{"formula": "rhombohedral ordered Sc0.25In0.5Al0.25N", "sg": "R3m", "case": "(0001) in-plane biaxial strain of +2%, no out-of-plane cell relaxation", "xc": "GW (G₀W₀@PBEsol)", "calculated bandgap energy [eV]": 2.15}
{"formula": "ZrFeRhGa", "sg": "F-43m", "case": "at 6 GPa", "xc": "HSE", "calculated smallest direct gap [eV]": 0.872}
{"formula": "HfZrRu2As2", "sg": "P-4m2", "xc": "r2SCAN+SOC", "electronic DOS in a window of about ±0.2 eV centered on the Fermi energy [states/eV per atom]": 1.115}
{"formula": "hexagonal AgK3Te", "sg": "P6_3/m", "xc": "rev-vdW-DF2", "remark": "doubtful", "electronic DOS in a window of about ±0.2 eV centered on the Fermi energy [states/eV per atom]": 0.401}
{"formula": "monoclinic C2F4Lu3Sc", "sg": "Cm", "xc": "GGA-PBEsol", "lowest zone-centre optic mode frequency (negative when imaginary) [cm-1]": 99.62}
{"formula": "hexagonal TeZn", "sg": "P6_422", "case": "(11-20) in-plane biaxial strain of -1.2%", "xc": "WC", "calculated bandgap energy [eV]": 0.27, "experiment": "unstrained TeZn (F-43m): band gap = 2.39 eV (2 K)"}
{"formula": "triclinic ordered In0.25Ga0.75TeI", "sg": "P1", "xc": "optPBE-vdW", "calculated bandgap energy [eV]": 0.84}
{"formula": "trigonal CdMg2P2", "sg": "P3m1", "xc": "PET-OMAD-S (machine-learned potential)", "lowest zone-centre optic mode frequency (negative when imaginary) [cm-1]": 109.7}